## Sr2BiTaO6 (C2/m, No. 12)
DFT (r2SCAN) results
atomic volume: 14.8 Å³ per atom

## Ba5Ti2N6 (P-1)
HSE06+D3 results
atomic volume: 18.9 Å³ per atom

## Ba3Fe2O6 (R-3)
DFT (r2SCAN) results
atomic volume: 18.3 Å³ per atom

## La5CuBi3 (P6_3/mcm, No. 193)
DFT (r2SCAN) results
atomic volume: 31.7 Å³ per atom

## ZrSnSi (C2/c, No. 15)
DFT (r2SCAN) results
atomic volume: 19.8 Å³ per atom

## Sc3TaZn3 (R3m, No. 160)
DFT (r2SCAN) results
atomic volume: 19.1 Å³ per atom

## Hf6ON2 (P-31m, No. 162)
DFT (r2SCAN) results
atomic volume: 15.2 Å³ per atom

## K2TlGdI6 (P2_1/c, No. 14)
r2SCAN+rVV10 results
atomic volume: 42.4 Å³ per atom

## Ca7W4O19 (C2/m, No. 12)
hybrid DFT (HSE06) results
atomic volume: 12.2 Å³ per atom

## Sc2SBr2 (R-3m)
r2SCAN+D4 results
atomic volume: 22.8 Å³ per atom

## Y2InGe2 (P4/mbm)
optB86b-vdW results
atomic volume: 22.5 Å³ per atom

## Dy2Se2S (Pnma, No. 62)
r2SCAN+rVV10 results
atomic volume: 23.2 Å³ per atom

## Cd2GeTe4 (I-4)
HSE06+D3 results
atomic volume: 31.2 Å³ per atom

## Sc3NSe3 (Pnma, No. 62)
hybrid DFT (HSE06) results
atomic volume: 19.9 Å³ per atom

## Cu2CdGeTe3Se (Cm, No. 8)
r2SCAN+rVV10 results
atomic volume: 26.8 Å³ per atom

## Sr3Mg2O5 (Immm, No. 71)
DFT (r2SCAN) results
atomic volume: 14.6 Å³ per atom

## FeCo6Al5 (P-3m1, No. 164)
DFT (r2SCAN) results
atomic volume: 11.4 Å³ per atom

## VMnB3 (Cmcm)
DFT (r2SCAN) results
atomic volume: 8.0 Å³ per atom

## Co9Ge4H2 (Fmm2, No. 42)
DFT (r2SCAN) results
atomic volume: 10.8 Å³ per atom

## NbMoC (Fdd2, No. 43)
DFT (r2SCAN) results
atomic volume: 13.1 Å³ per atom

## W3Fe3C (Fd-3m, No. 227)
DFT (r2SCAN) results
atomic volume: 12.5 Å³ per atom

## PrGaSi (Cmcm)
DFT (r2SCAN) results
atomic volume: 24.5 Å³ per atom

## YAlC (Cmcm, No. 63)
DFT (r2SCAN) results
atomic volume: 17.9 Å³ per atom

## Ga2Ti2O7 (P2_1/c, No. 14)
r2SCANh results
atomic volume: 12.4 Å³ per atom

## LiSbO3 (R3c, No. 161)
DFT (r2SCAN) results
atomic volume: 10.2 Å³ per atom
experiment: LiSbO3 (Pnna): volume 10.78 Å³/atom (diffraction)

## Co4Ga3Ge (R3, No. 146)
DFT (r2SCAN) results
atomic volume: 12.2 Å³ per atom

## Pd5TlP (P4/mmm)
DFT (r2SCAN) results
atomic volume: 15.9 Å³ per atom

## Rb3SeS2 (P-62m, No. 189)
r2SCAN+rVV10 results
atomic volume: 35.3 Å³ per atom

## MgSeO4 (P2/c, No. 13), no spin
r2SCAN+rVV10 results
atomic volume: 9.8 Å³ per atom

## CaRh4Ge2 (P4_2/mnm, No. 136)
DFT (r2SCAN) results
atomic volume: 16.2 Å³ per atom

## Th4ZnGa3 (Imm2, No. 44)
DFT (r2SCAN) results
atomic volume: 25.6 Å³ per atom

## MgCd3S4 (Pmn2_1, No. 31)
r2SCAN+rVV10 results
atomic volume: 24.4 Å³ per atom